1. Cu2BiSbS2Cl4 (Amm2): HSE06 hybrid DFT calculated minimum direct energy gap 1.500 eV, median optical transition energy 5.941 eV
2. orthorhombic CoPt2Al2 (No. 44): PET-OMat-S (machine-learned potential) (remark: without LO-TO splitting) maximum zone-center phonon frequency (no LO-TO splitting) 373 cm⁻¹
3. monoclinic C18H8N4O2 (No. 12), pressurized to 2 GPa: rVV10 atomic volume 8.8 Å³/atom [lab value: C18H8N4O2 (C2/m) at ambient pressure: volume = 10.04 Å³/atom (296 K, diffraction)]
4. monoclinic Mg2HgO3 (No. 10): r2SCAN meta-GGA ΔE_f -1.92 eV atom⁻¹